{"compound": "Cu3SbS2", "space_group": "C2/m, monoclinic", "method": "r²SCAN", "volume [Å³ per atom]": 18.6}
{"compound": "RbPaGeO5", "space_group": "C2/c, monoclinic", "method": "r²SCAN", "volume [Å³ per atom]": 16.9}
{"compound": "Ac2AgUS6", "space_group": "R3", "method": "r2SCAN+rVV10", "volume [Å³ per atom]": 25.8}
{"compound": "La2ZnSb", "space_group": "Amm2, orthorhombic", "method": "r2SCAN+rVV10", "volume [Å³ per atom]": 29.5}
{"compound": "ScZrRuCu", "space_group": "P4mm, tetragonal", "method": "r²SCAN", "volume [Å³ per atom]": 17.1}
{"compound": "Nb2Pd8In", "space_group": "C2/m, monoclinic", "method": "r²SCAN", "volume [Å³ per atom]": 15.8}
{"compound": "Ta2Se3", "space_group": "C2/m, monoclinic", "method": "r2SCAN+rVV10", "volume [Å³ per atom]": 22.2}
{"compound": "Ba3Sn", "space_group": "P63/m", "method": "r²SCAN", "volume [Å³ per atom]": 46.0}
{"compound": "RaNiOsO6", "space_group": "P312, trigonal", "method": "r2SCAN+U", "volume [Å³ per atom]": 15.3}
{"compound": "C12H17FN2O3", "space_group": "P-1, triclinic", "method": "r2SCAN+rVV10", "volume [Å³ per atom]": 8.4}
{"compound": "Cs3K2AgSb2", "space_group": "R-3m, rhombohedral", "method": "r2SCAN+rVV10", "volume [Å³ per atom]": 40.5}
{"compound": "CoOs2F12", "space_group": "P-1, triclinic", "method": "r2SCAN+U+rVV10", "volume [Å³ per atom]": 12.7}
{"compound": "Zr3FeZn2", "space_group": "Cmmm, orthorhombic", "method": "r²SCAN", "volume [Å³ per atom]": 17.9}
{"compound": "C6H14CuN2O6", "space_group": "P21, monoclinic", "method": "r2SCAN+rVV10", "volume [Å³ per atom]": 8.1, "experimental value": "volume = 8.85 Å³/atom (296 K, diffraction)"}
{"compound": "Zr2Co3Si4", "space_group": "Cmce, orthorhombic", "method": "r²SCAN", "volume [Å³ per atom]": 13.3}
{"compound": "La2RhAg", "space_group": "R3m", "method": "r²SCAN", "volume [Å³ per atom]": 28.7}
{"compound": "Sr2InN", "space_group": "Cmcm, orthorhombic", "method": "r2SCAN+rVV10", "volume [Å³ per atom]": 25.6}
{"compound": "Th6BSe3S2", "space_group": "C2/m", "method": "r²SCAN", "volume [Å³ per atom]": 24.8}
{"compound": "NaCuCrCl6", "space_group": "C2, monoclinic", "method": "r2SCAN+U", "volume [Å³ per atom]": 22.6}
{"compound": "Y6CoRh2", "space_group": "P21/c, monoclinic", "method": "r²SCAN", "volume [Å³ per atom]": 25.4}
{"compound": "Zr2FeSb", "space_group": "P21/m, monoclinic", "method": "r²SCAN", "volume [Å³ per atom]": 20.4}
{"compound": "BaMg5Bi4", "space_group": "P-3m1, trigonal", "method": "r2SCAN+rVV10", "volume [Å³ per atom]": 30.6}
{"compound": "YPd2Ga3", "space_group": "Cmcm", "method": "r²SCAN", "volume [Å³ per atom]": 17.7}
{"compound": "Rb3AmO4", "space_group": "P2/c, monoclinic", "method": "r²SCAN", "volume [Å³ per atom]": 19.8}
{"compound": "MgNiCu14", "space_group": "Amm2, orthorhombic", "method": "r²SCAN", "volume [Å³ per atom]": 11.7}
{"compound": "La2MoCrC3", "space_group": "Cm, monoclinic", "method": "r²SCAN", "volume [Å³ per atom]": 15.9}
{"compound": "CsPN2", "space_group": "C2/c", "method": "r²SCAN", "volume [Å³ per atom]": 19.8}
{"compound": "Ba2Pt4In3", "space_group": "Cmce, orthorhombic", "method": "r²SCAN", "volume [Å³ per atom]": 22.9}
{"compound": "Pb3(PO4)2", "space_group": "C2/c, monoclinic", "method": "r²SCAN", "volume [Å³ per atom]": 15.2, "experimental value": "volume = 13.72 Å³/atom (diffraction)"}
{"compound": "BaCu3S3", "space_group": "Pm-3n, cubic", "method": "r²SCAN", "volume [Å³ per atom]": 19.3}
{"compound": "PbBiInO6", "space_group": "P42nm, tetragonal", "method": "r²SCAN", "volume [Å³ per atom]": 13.6}
{"compound": "NaSrAsO4", "space_group": "Pnma, orthorhombic", "method": "r²SCAN", "volume [Å³ per atom]": 15.7}